| crystal | space group | system | method | remark | volume per atom [Å³ per atom] | lab value |
|---|---|---|---|---|---|---|
| SrPb2Se3 | Immm | - | LDA | - | 28.0 | - |
| PbCu2GeO4 | I222 | - | PBEsol | - | 12.9 | - |
| MgNbPt2 | P4/mmm | - | PET-OMAD-S (machine-learned potential) | - | 15.7 | - |
| C2H9N11O8 | C2/c | - | r2SCAN+D3(BJ) | - | 9.0 | volume = 9.46 Å³/atom (293 K, diffraction) |
| Ti3Pt4 | I4/mmm | - | vdW-DF-cx | - | 15.6 | - |
| ordered Sn0.1875Ge0.75Si0.0625 | R3m | -1.6% biaxial strain parallel to (0001) | SevenNet-l3i5 (machine-learned potential) | - | 25.1 | - |
| Sr3Ga | P4/mmm | - | PBEsol | - | 39.4 | - |
| Pd5Mn2Sb | I4/mmm | - | PET-OMat-S (machine-learned potential) | not the ground state | 15.8 | - |
| A15 Mo3Ir | - | - | r2SCAN | - | 15.4 | - |
| Ni3In2Sn3 | R-3m | - | MACE-MPA-0 (machine-learned potential) | - | 19.8 | - |
| KReBr6 | R-3 | -2% biaxial strain parallel to (0001) | r2SCAN | - | 32.6 | - |
| ordered In0.375Ga0.125Al0.5Sb0.125As0.875 | Pm | +2.4% biaxial strain parallel to (100) | r2SCAN | - | 26.4 | - |
| AgScInAl | Pmmm | uniaxially strained by -0.75% along [010] | SCAN+rVV10 | - | 18.9 | - |
| La4Ir3Ga | Pmm2 | at 3 GPa | PET-OMAD-S (machine-learned potential) | doubtful: it relaxed to a cell whose proportions differ from the given one's by over 8% | 23.4 | - |
| cubic cesium lead bromide | - | - | HSE06 | - | 42.4 | volume = 40.45 Å³/atom (diffraction) |
| Rh3Cd2In | P4/mmm | - | r2SCAN | - | 16.3 | - |